Li3Ga2 (R-3m): theory against experiment

Lattice constant a
- calculated, GGA-PBE: 4.393 Å
- calculated, GGA-PBEsol: 4.306 Å
- experiment: 4.367 Å (diffraction)

Volume
- calculated, r2SCAN+D3(BJ): 14.61 Å³/atom
- calculated, PW91: 15.34 Å³/atom
- calculated, revPBE: 15.98 Å³/atom
- calculated, PET-OMat-S (machine-learned potential): 15.13 Å³/atom
- calculated, PET-OMAD-S (machine-learned potential): 14.67 Å³/atom
- calculated, r2SCAN+rVV10: 14.74 Å³/atom
- calculated, vdW-DF-C09: 15.04 Å³/atom
- calculated, PET-MAD-S 1.6 (machine-learned potential): 15.02 Å³/atom
- calculated, GGA-PBEsol: 14.65 Å³/atom
- calculated, GGA-PBE: 15.48 Å³/atom
- calculated, r²SCAN: 14.88 Å³/atom
- calculated, RPBE: 16.08 Å³/atom
- calculated, SevenNet-0 (machine-learned potential): 15.24 Å³/atom
- calculated, optB88-vdW: 15.17 Å³/atom
- experiment: 15.30 Å³/atom (diffraction)

Lattice constant c
- calculated, GGA-PBEsol: 13.68 Å
- calculated, r²SCAN: 13.78 Å
- calculated, GGA-PBE: 13.89 Å
- experiment: 13.896 Å (diffraction)